Calculated properties

Crystal & Space group & Method & Cell volume per atom [Å³/atom] & experimental value \\
\hline
RbIO3 & R3m & PET-OMat-S (machine-learned potential) & 19.8 & RbIO3 (Pm-3m): volume 18.47 Å³/atom (diffraction) \\
rhombohedral InSnSb$_2$ & R$\bar{3}$m & PET-OMat-S (machine-learned potential) & 29.1 & - \\